First-principles data

According to r²SCAN+rVV10, a free-standing 2D crystal of GeBiSbSe4 (space group No. 160) (layer count 1) (remark: doubtful) has an ionization potential of 4.88 eV.

At the PBEsol level, Ti substituting for Cr in Cr3Si (space group Pm-3n) (1 in 24) shows a length of lattice vector a of 4.481 angstrom, a ⟨d⟩ from the doped site to its 14 NNs of 2.625 angstrom and a relative variation of the volume per atom of 1.106 %.

At the PET-OMat-S (machine-learned potential) level, Ti2CS MAX phase shows an atomic volume of 12.5 Å³/atom. When it is measured, the volume is 12.49 Å³/atom (diffraction).

At the PBEsol level, a substitutional lead impurity at the antimony site in MnPtSb (space group No. 216) (1 in every 8 substituted) (remark: doubtful: it includes the strain energy of another functional's geometry) shows a substitution energy E_sub of 0.84 eV.

At the PBE level, neutral carbon at an interstitial site in Mo2N (space group No. 194) (Mo-rich limit, 24-atom supercell) shows a ΔEf of -0.55 eV.

According to PET-OMAD-S (machine-learned potential), a substitutional arsenic impurity at the germanium site (5-fold site) in LaIrGe3 (space group No. 107) (1 in every 15 substituted) has a substitution energy E_sub of -0.19 eV.

According to PBEsol, Al substituting for Si (site 3 of 11) in GeSi11 (space group P3m1) (1 in 44) (remark: doubtful: the moment doesn't fit the electron count, so bands are partly filled on this k-mesh) has a total magnetization of the cell of 0.554 μ_B and a maximum site-projected spin moment of 0.029 μ_B.

According to PET-OMAD-S (machine-learned potential), a substitutional vanadium impurity at the titanium site in TiNiSi2 (space group No. 47) (1 in every 8 substituted) has a substitution energy E_sub of 0.60 eV.